When LiIO3 (P63) is measured, the highest zone-centre phonon is 848 cm⁻¹ (single crystal, E1 polar mode, Raman). PBE predicts that hexagonal lithium iodate (remark: without LO-TO splitting) has a top zone-centre optical mode of 768 cm^-1.
HSE06@PBE gives Mg₃Zn₃S₅Se [P3m1] a calculated band gap of 2.90 eV.
PBEsol gives RuCoSnAl [P4mm] (-2% (001) biaxial strain) a net magnetization of 0.06 μB per atom.
PBE gives Pb2BiTaO6 [Amm2] a harmonic mean of the directional hole effective masses of 0.586 m0.
As measured, HfN (Fm-3m) has a C44 of 150 GPa (rock salt), a Poisson's ratio of 0.28 (sound velocity) and a Debye temperature of 291 K (NaCl type, 298 K, diffraction, X-ray Debye-Waller factors). PBE gives B1 hafnium mononitride an elastic constant C44 of 126.6 GPa, an isotropic Poisson ratio (VRH) of 0.249, a polycrystalline longitudinal sound velocity of 5.943 km s⁻¹, a speed of sound (shear waves, polycrystal) of 3.435 km s⁻¹ and a θ_D from the mean sound velocity of 501.8 K.
SevenNet-0 (machine-learned potential) predicts that TaW₂ [Fmmm] (+1.5% (001) biaxial strain) has a strain energy per atom of 6.512 meV/atom and an avg. in-plane stress (+ = tension) of 4.188 GPa.
PBEsol predicts that InAlPBi [R3m] has an elastic constant C44 of 21.28 GPa.
PBEsol gives a sheet of ZrSnSe4 (+1% uniaxial strain along a shortest lattice vector) a density of states within about 0.2 eV of the Fermi energy of 0.207 states/eV per atom, a strain energy per atom of 0.568 meV/atom and a σ_2D (uniaxial, tensile positive) of 0.415 N/m.
LDA gives thorium diantimonide [P4/nmm] a density of states within about 0.2 eV of the Fermi energy of 0.425 states/eV per atom.
PBE0@PBE gives SnPtS₂Se₂ [P3m1] a calculated minimum vertical band gap of 2.143 eV.
r2SCAN gives YScSi₂O₇ [C2] (+2.4% (001) biaxial strain) an a of 6.877 Å, a unit-cell parameter b of 8.888 Å, a c-axis length of 4.579 Å, a ρ_calc of 3.670 g/cm³, a mean nearest-neighbour distance of 1.732 Å and a shortest Sc–neighbor distance in the first coordination shell of 2.139 Å.
CHGNet 0.3.0 (machine-learned potential) predicts that cubic caesium germanium iodide (remark: without LO-TO splitting) has a top zone-centre optical mode of 61 cm^-1.